LiCo4P12 (space group Im-3) by r2SCAN meta-GGA → calculated band gap 0.00 eV
HfZr$_3$Fe$_6$Al$_2$ (space group P3m1) by r2SCAN meta-GGA → site magnetic moment (max.) 2.31 μ_B, J$_s$ 0.00 T, unsigned degree of spin polarisation at E$_F$ 0.00 %, ferromagnetic stabilization energy relative to the lowest competing magnetic order -13 meV per magnetic atom
Cs$_2$Ge$_2$Si$_2$O$_9$ (space group P$\bar{3}$) by HSE06 hybrid DFT → calculated minimum direct energy gap 5.80 eV
Re$_3$GeAs$_6$ (space group I4/mmm) by r2SCAN+rVV10 → bulk modulus B 182 GPa
TlPO$_4$ (space group Cmcm) by r2SCAN+rVV10 → magnetic moment 0.00 Bohr magnetons per atom
CoIn$_2$ (space group Fddd) by r2SCAN meta-GGA → mass per unit volume 8.64 g/cm³, energy above the lowest-energy combination of other phases 55 meV per atom, cohesion energy 3.13 eV per atom, density of states at the Fermi energy 0.50 per eV per atom [experiment: density = 8.68 g/cm³ (CuMg2 type)]
GaSbO$_4$(110) slab (space group P$\bar{4}$2$_1$m) by r2SCAN+rVV10 → semilocal electron affinity χ = E$_{vac}$ − E$_C$ 6.30 eV, IE (semilocal DFT) 8.25 eV
Cu$_2$ZnIn$_2$S$_5$ (space group Cm) by HSE06 hybrid DFT → mean atomic volume 21.2 Å³/atom
Fe$_6$CoAu$_2$ (space group Immm) by r2SCAN meta-GGA → bulk modulus B 168 GPa
B2 NiGa(221) slab (space group Pm$\bar{3}$m), NSP calculation by r2SCAN meta-GGA → work function φ 4.70 eV
SnWO$_4$ (space group I4$_1$/amd) by r2SCAN meta-GGA → mean atomic volume 16.6 Å³/atom [experiment: SnWO4 (Pnna): volume = 13.65 Å³/atom (diffraction)]
ordered GeSe$_{0.875}$S$_{0.125}$(001) slab (space group P$\bar{1}$) by r2SCAN+rVV10 → semilocal electron affinity χ = E$_{vac}$ − E$_C$ 3.80 eV, IE (semilocal DFT) 4.89 eV
LiRhCdSn (space group F$\bar{4}$3m) by r2SCAN+rVV10 → ΔH$_f$ -0.42 eV per atom
Ru$_3$Al (space group P6$_3$/mmc) by r2SCAN meta-GGA → ΔH$_f$ -0.11 eV per atom
antiperovskite La3InO (space group Pm-3m), (100) surface by RPBE → adsorption energy of atomic nitrogen at the GGA-RPBE level -1.79 eV
LiLaAg15Ga8Al7Se32 (space group P1) by HSEsol → magnetic moment 0.00 Bohr magnetons per atom
LuScAl$_2$O$_6$ (space group P2$_1$/m) by HSE06 hybrid DFT (remark: without LO-TO splitting) → maximum zone-center phonon frequency (no LO-TO splitting) 730 cm-1
HfW$_3$Cl$_{10}$ (space group C2/m), S$_\text{Cl}$ by the study of a defect (r2SCAN+rVV10, against HSE06's band edges) → mid-gap defect formation energy in the most favourable chemical-potential limit 0.36 eV
PbCdBr$_4$ (space group P2$_1$2$_1$2$_1$) by r2SCAN+rVV10 → mean atomic volume 31.9 Å³/atom
GdAl$_{22}$O$_{34}$ (space group P$\bar{1}$), neutral v$_\text{O}$, O-rich limit by r2SCAN meta-GGA → E$_f$ 5.93 eV
MoIr2Pt6 (space group P-31m), (2-1-11) surface by r2SCAN meta-GGA → work function φ 5.46 eV
Li$_2$Ti$_2$Ir$_2$O$_9$ (space group P$\bar{3}$c1) by a learned potential, on a structure that the potential relaxed and DFT didn't → mean atomic volume of the structure optimised with a machine-learned potential and not with DFT 10.24 Å³/atom, E$_f$ (MLIP energy and geometry, not DFT-relaxed) -2.052 eV per atom, MLP-predicted formation energy with respect to competing phases for a structure relaxed by the MLP only, without DFT 111 meV per atom
Cr$_2$NbO$_6$(100) slab (space group P4$_2$/mnm) by r2SCAN meta-GGA → surface formation energy 1.18 J/m²
MnCo (space group Pm-3m), (210) surface by r2SCAN meta-GGA → work function φ 4.04 eV